DFT results

Calculations on Bi2Se (P-3m1) with r²SCAN+rVV10 yield a shear modulus of elasticity of 19 GPa and a modulus of elasticity in tension of 50 GPa.
With r²SCAN+rVV10, we obtain for NiGaTe₂ (#156) a crystal density of 6.80 g cm⁻³, an energy above the convex hull of competing phases of 42 meV atom⁻¹, an E_coh per atom of 3.53 eV atom⁻¹ and a total density of states (TDOS) at EF of 0.43 per eV per atom.
With r²SCAN+U, we obtain for NiGeO₃ (#33) a heat of formation of -1.6 eV atom⁻¹.
Calculations on AlNbO₃ (#2) with r2SCAN yield a calculated lowest direct bandgap of 0.56 eV.
With r²SCAN+rVV10, we obtain for PdC (P21/m) a cell volume per atom of 12 Å3/atom.
With r²SCAN+DMFT at 600 K with U = 6.6 eV, J = 0.76 eV and a fixed double counting, paramagnetic, we obtain for VAl3C3 (P63/mmc) (u: 6.6, j: 0.76, double counting: fixed, bands: r2scan, kelvin: 600) a PM-state E_gap (DMFT) of 0.0 eV, a largest persistent on-site moment along one axis in the paramagnetic DMFT solution of 0.98 Bohr magnetons and a largest single-axis instantaneous local moment from dynamical mean-field theory of 2.12 Bohr magnetons.
With r2SCAN, we obtain for Zr₃N₄ (#227) a cell volume per atom of 14 Å3/atom. When Zr3N4 (I-43d) is measured, the volume is 10.94 Å³/atom (diffraction).
With r2SCAN, we obtain for BaCaPtAs₂ (#12) (non-spin-polarized) a heat of formation of -1.1 eV atom⁻¹.
With r2SCAN, we obtain for MnFe6 (P-6m2) a shear modulus of elasticity of 62 GPa and a modulus of elasticity in tension of 164 GPa.
Calculations on Nb₆Mn₆BeSi₃As₂ (#174) with r²SCAN+DMFT at 600 K with a fixed double counting, paramagnetic yield a largest single-axis instantaneous local moment from dynamical mean-field theory of 2.21 Bohr magnetons.
With r²SCAN+rVV10, we obtain for Sc₃BSe₆ (#147) a crystal density of 4.42 g cm⁻³, an energy above the convex hull of competing phases of 95 meV atom⁻¹ and an E_coh per atom of 4.95 eV atom⁻¹.
With the RPA on formation and cohesion (on r²SCAN's orbitals), we obtain for C15 LaNi2 (Fd-3m) a RPA-calculated E_form of -0.21 eV atom⁻¹. Experimentally, LaNi2 (phase not stated) has a formation enthalpy of -59.9 kJ/mol.
With r2SCAN, we obtain for Li₃Fe₄As₄ (#99) a shear modulus of elasticity of 27 GPa and a modulus of elasticity in tension of 69 GPa.
Calculations on alpha-FeF₃ with r²SCAN+U+rVV10 yield a maximum atomic magnetic moment μ_max of 4.08 Bohr magnetons, a μ_0M_s of 0.00 T and a lowest energy among non-FM spin configurations, referenced to FM of -126.8 meV per magnetic atom. In the lab, it shows an ordered moment of 4.45 μB (rhombohedral, for Fe, neutron diffraction) and a saturation magnetisation of 0.004 T (300 K).
With r2SCAN, we obtain for Mo₃BN₅ (#194) a heat of formation of -0.3 eV atom⁻¹.
Calculations on SnCF₈ (#113) with r²SCAN+rVV10 yield a net spin moment of 0.0 μ_B/atom.
Calculations on RuB₃ (#11) with r2SCAN yield a crystal density of 6.63 g cm⁻³, an energy above the convex hull of competing phases of 49 meV atom⁻¹, an E_coh per atom of 6.40 eV atom⁻¹ and a total density of states (TDOS) at EF of 0.16 per eV per atom.
Calculations on AlMo₂N₅ (#194) with r2SCAN yield a heat of formation of -0.3 eV atom⁻¹.
Calculations on Cs₂BiCu₃F₁₁ (#8) with HSE06 yield a net spin moment of 0.0 μ_B/atom.
Calculations on the (110) surface of Nb4W5Bi (P4/m) with r2SCAN yield a surface energy per unit area of 2.1 J/m².
Calculations on Cu₂MoO₃ (#1) with r2SCAN yield a cell volume per atom of 13 Å3/atom.
With r²SCAN+rVV10, we obtain for Ag₂InSbO₆ (#74) a heat of formation of -1.1 eV atom⁻¹.
Calculations on the (114) surface of eta-Mn3N2 (I4/mmm) with r2SCAN yield a workfunction of 3.7 eV.
Calculations on FeMoF₆ (#164) with r²SCAN+U yield a maximum atomic magnetic moment μ_max of 4.09 Bohr magnetons, a μ_0M_s of 0.06 T and a lowest energy among non-FM spin configurations, referenced to FM of -58 meV per magnetic atom.
With LAK, we obtain for ZnSi₃P₂ (#5) a bulk modulus B of 92 GPa.
With PBEsol, we obtain for WFeSi (#216) a net spin moment of 0.0 μ_B/atom.
With r²SCAN+rVV10, we obtain for PdIn₂GeTe₅ (#194) a heat of formation of -0.1 eV atom⁻¹.
Calculations on chalcopyrite BeSiAs2 (I-42d) with r2SCAN yield a cell volume per atom of 19 Å3/atom.
Calculations on Ge₂SiP₄ (#12) with r²SCAN+rVV10 yield a net spin moment of 0.0 μ_B/atom.
With r2SCAN, we obtain for SrSnO (#2) a crystal density of 5.17 g cm⁻³, an energy above the convex hull of competing phases of 83 meV atom⁻¹, an E_coh per atom of 4.53 eV atom⁻¹ and a total density of states (TDOS) at EF of 0.04 per eV per atom.
Calculations on Zr₃PtB₃ (#10) with r2SCAN yield a cell volume per atom of 14 Å3/atom.
With r2SCAN, we obtain for LaFe2Ga6 (P4/mmm) a cell volume per atom of 17 Å3/atom.